Computed values

Within r2SCAN+rVV10, Sc5GeTe4 (R-3m) is found to have a cell volume per atom of 24.4 Å³ per atom.
C54 TiGe2 (No. 70) was studied in DFT-r2SCAN, where its cell volume per atom equals 15.8 Å³ per atom. Measurements on it find a volume of 15.97 Å³/atom (diffraction).
Within r2SCAN+rVV10, tetragonal BaSe3(100) on a cubic InAs(111)A substrate is found to have a work per unit area to separate the interface into two free surfaces of 1.04 J/m^2, a shortest nearest-neighbour distance across the interface of 2.49 Å and a dipole potential step across the interface of 0.408 eV.
Al0.875Ga0.125P0.6875Sb0.3125/AlAs0.0625P0.9375 on AlAs0.4375P0.5625(110) was studied in HSE06 with spin–orbit coupling, where its electron barrier from the first layer into the second layer equals 0.00190 eV, its hole barrier from the first layer into the second layer equals 0.976 eV, its calculated bandgap of the first layer equals 1.16 eV and its calculated bandgap of the second layer equals 2.13 eV.